Computed values

Ba2MnS3 (barium manganese sulfide) (Pnma, #62), on the lattice of Ba2ZnS3 by DFT (PBEsol) → hole mass (harmonic mean over directions) 0.761 m_e, largest spin moment on one atom 3.792 μB [experiment: unstrained Ba2MnS3 (orthorhombic Pnma): ordered moment = 3.38 μB (single crystal, for Mn, 4 K, single-crystal neutron diffraction)]
HfPtS3Te (P3m1, #156) by BEEF-vdW → electron effective mass 0.72 m_e
InS (P-3m1) by r2SCAN+D3(BJ) → bulk modulus 30 GPa
N (P2_1, #4), at 4 GPa by B1WC → theoretical band gap 7.94 eV [experiment: N2 (Pa-3): optical gap = 8.5 eV (film, 6 K, VUV absorption)]
Ba4Sn3O10 (barium tin oxide) (I4/mmm, #139) by rigid-ion Morse (force field) → volume 15.0 Å³/atom
Au-In compound AuIn2 (I4/mcm, #140) by revTPSS → theoretical band gap 0.00 eV [experiment: AuIn2 (Fm-3m): band gap = 0 eV (a metal, no gap)]
CaAgSe2 (calcium silver selenide) (P4/mmm, #123) by TPSS → formation energy -1.00 eV/atom
SnHg3S4 (tin mercury sulfide) (P-43m, #215), +2% biaxial strain in the (001) plane by v2-sregTM → electron effective mass 0.30 m_e